DFT results

At the PBEsol+SOC level, Sn₂Mn₂Sm [I4/mmm, #139] (remark: not the ground state) shows a density of states within about 0.2 eV of the Fermi energy of 2.776 states/eV per atom, a highest spin magnetic moment among all atomic sites of 5.375 Bohr magnetons and a max. abs. orbital moment on a single atom of 2.036 Bohr magnetons.
According to r²SCAN+D3(BJ), GaHgLa [P6₃/mmc, #194] (at the lattice parameters of LaZnGa) has a density of states within about 0.2 eV of the Fermi energy of 0.635 states/eV per atom.
According to r2SCAN meta-GGA, Mo₂Zr₃HfSi₄ [Cm, #8] has a density of states within about 0.4 eV of the Fermi energy of 0.359 states/eV per atom and an energy per atom referenced to the Amm2 atomic arrangement of 0.188 meV per atom.
At the PBEsol+DMFT level, C10H12Br2CuN4O2 [P-1] (at 2 GPa) shows a long-time d-shell moment in the paramagnet (maximum over sites) of 0.098 Bohr magnetons, a highest instantaneous on-site magnetic moment of the d electrons of 0.416 Bohr magnetons and a QP mass enhancement of 1.059.
At the DFT (PBEsol) level, Sn₃Ga₂Mg₂ [P1̄, #2] (remark: doubtful: the cells may differ in a second way, such as a distortion that only some of them made, so their differences needn't come from the stated change) shows an average distance from the Mg site to its 9 nearest neighbors of 3.196 Å.
According to OFR2, PtFe₃Zr₈ [C222, #21] has a calculated band gap Eg of 0.00 eV.
At the r2SCAN meta-GGA level, V3Cr5 [P4/mmm] (+2% biaxial strain in the (110) plane) shows an a of 2.868 Å, a unit cell dimension c of 11.79 Å, a D_calc of 7.071 g/cm^3, a mean nearest-neighbour (NN) spacing of 2.444 Å, a minimum first-shell distance around V of 2.470 Å and a largest V–ligand distance in the first coordination shell of 2.583 Å.
At the PET-OMat-S (machine-learned potential) level, CaPb3 [Pm-3m] (-1% biaxial strain in the (001) plane) shows a V/N of 30.5 Å³ per atom. Measurements on unstrained CaPb3 (Pm-3m) find a volume of 29.25 Å³/atom (diffraction).
At the DFT (PBEsol) level, MgTa₄C₂As [P6̄m2, #187] (remark: without LO-TO splitting) shows a top zone-centre optical mode of 663 cm^-1.
According to r2SCAN meta-GGA, In₂Cu₂MgS₅ [P1, #1] (Cm ordering) has a V/N of 21.5 Å³ per atom.
According to r2SCAN meta-GGA, RuBi2 [C2/m] has a B0 of 40 GPa.
At the MS1 level, PdCo₂CrN [P4/mmm, #123] (+2.4% [001] uniaxial strain) shows a V/N of 11.5 Å³ per atom.
According to BEEF-vdW, HgAgNi₈La₄Sb₆ [I4̄2m, #121] has a density of states within about 0.4 eV of the Fermi energy of 0.584 states/eV per atom.
At the DFT (PBEsol) level, Cu2GeTe3 [Imm2] (at 2 GPa) shows a B0 of 68 GPa.
According to HSE06 hybrid DFT, YAgAl [Imm2] has a ΔEf of -0.50 eV atom⁻¹.
At the DFT (PBEsol) level, Ta2Nb2CN3 [Cm] (-1% uniaxial strain along [100]) shows a density of states within about 0.2 eV of the Fermi energy of 0.311 states/eV per atom, an elastic strain energy of 1.867 meV per atom and a uniaxial normal stress (compression negative) of -5.546 GPa.